DFT results

| Formula | Space group | Case | Theory | Result | experimental value |
|---|---|---|---|---|---|
| ordered GeTe0.75Se0.25 | Pm-3m | - | PBEsol | ρ_calc 6.313 g/cm^3; mean nearest-neighbour distance 2.914 Å; lattice constant a 5.827 Å; mean Ge-site bond distance (CN = 6) 2.914 Å | - |
| alpha-zirconium monosilicide | Pnma | - | PBE | ρ_calc 5.580 g/cm^3; mean nearest-neighbour distance 2.610 Å; lattice constant a 7.016 Å; lattice parameter b 3.804 Å; c-axis lattice parameter 5.321 Å; mean Zr-site bond distance (CN = 7) 2.793 Å | density 5.6 g/cm³, a = 6.993, b = 3.784, c = 5.3 Å (powder, Debye-Scherrer XRD, on the paper's own axes) |
| TiGeO4 | F-43m | - | PBE | ρ_calc 2.206 g/cm^3; mean nearest-neighbour distance 1.762 Å; lattice constant a 8.221 Å; mean Ti-site bond distance (CN = 4) 1.807 Å | - |
| Ti6GaSn | P-6m2 | - | PBEsol | ρ_calc 5.950 g/cm^3; mean nearest-neighbour distance 2.844 Å; lattice constant a 5.738 Å; c-axis lattice parameter 4.656 Å; mean Ti-site bond distance (CN = 12) 2.864 Å | - |
| Nb3AsP2 | Cc | - | r2SCAN | ρ_calc 6.983 g/cm^3; mean nearest-neighbour distance 2.538 Å; lattice constant a 4.777 Å; lattice parameter b 14.32 Å; c-axis lattice parameter 6.251 Å; β angle of the conventional unit cell 112.4 ° | - |
| YZn5 | P6/mmm | - | PBEsol | ρ_calc 7.083 g/cm^3; mean nearest-neighbour distance 2.632 Å; lattice constant a 5.224 Å; c-axis lattice parameter 4.124 Å; mean Y-site bond distance (CN = 18) 3.224 Å | a = 5.185, c = 4.382 Å (diffraction) |
| hcp aluminum | - | initially HCP | LDA | ρ_calc 2.806 g/cm^3; mean nearest-neighbour distance 2.819 Å; lattice constant a 2.819 Å; c-axis lattice parameter 4.640 Å; d_min(Al–any atom) 2.819 Å | Al (phase not stated): density 2.7 g/cm³ (4.2 K, 99.7% purity) |
| DyZnTl | P63/mmc | - | PBEsol | ρ_calc 10.57 g/cm^3; mean nearest-neighbour distance 2.883 Å; lattice constant a 4.683 Å; c-axis lattice parameter 7.149 Å; mean Dy-site bond distance (CN = 12) 3.241 Å | - |
| Zr2HfC3 | I4/mmm | - | PBE | ρ_calc 8.523 g/cm^3; mean nearest-neighbour distance 2.334 Å; lattice constant a 3.316 Å; c-axis lattice parameter 14.07 Å; mean Hf-site bond distance (CN = 6) 2.340 Å | - |
| MgSiO2I2 | Pmm2 | - | PBE+D3(BJ) | ρ_calc 4.924 g/cm^3; mean nearest-neighbour distance 2.179 Å; lattice constant a 3.459 Å; lattice parameter b 3.616 Å; c-axis lattice parameter 9.118 Å; mean Si-site bond distance (CN = 4) 1.906 Å | - |
| HfZr2SiO8 | Pmm2 | - | PBEsol | ρ_calc 6.818 g/cm^3; mean nearest-neighbour distance 1.978 Å; lattice constant a 3.457 Å; lattice parameter b 3.469 Å; c-axis lattice parameter 10.50 Å; mean Si-site bond distance (CN = 4) 1.904 Å | - |
| tantalum monocarbide (TaC) | P63/mmc | - | PBEsol | ρ_calc 12.41 g/cm^3; mean nearest-neighbour distance 2.133 Å; lattice constant a 3.694 Å; c-axis lattice parameter 4.369 Å; mean C-site bond distance (CN = 4) 2.146 Å | TaC (fcc, Fm-3m): density 14.5 g/cm³ |
| L12 Ni3Au | - | - | PBEsol | ρ_calc 12.85 g/cm^3; mean nearest-neighbour distance 2.574 Å; lattice constant a 3.640 Å; mean Ni-site bond distance (CN = 12) 2.574 Å | - |
| BiRuTi2O6 | R3 | - | PBEsol | ρ_calc 7.375 g/cm^3; mean nearest-neighbour distance 2.013 Å; lattice constant a 5.452 Å; c-axis lattice parameter 13.17 Å; average distance from the Ti site to the atoms in its nearest-neighbour shell 1.989 Å | - |
| KPb2Br5 | I4/mcm | - | r2SCAN | ρ_calc 5.502 g/cm^3; mean nearest-neighbour distance 3.028 Å; lattice constant a 8.435 Å; c-axis lattice parameter 14.47 Å; mean Pb-site bond distance (CN = 8) 3.199 Å | KPb2Br5 (monoclinic, P21/c): density 5.619 g/cm³ |
| titania (TiO2) | Fd-3m | (001)-plane biaxial strain: +2.25% | LDA | ρ_calc 1.847 g/cm^3; mean nearest-neighbour distance 1.801 Å; shortest center-to-vertex distance in the O coordination polyhedron 1.801 Å; longest O–X distance (X = first-shell neighbor) 1.801 Å; out-of-plane strain ε_⊥ for the (001) orientation -3.612 % | unstrained TiO2 (tetragonal 4/mmm): density 4250 kg/m³, or 4.25 g/cm³ (single crystal) |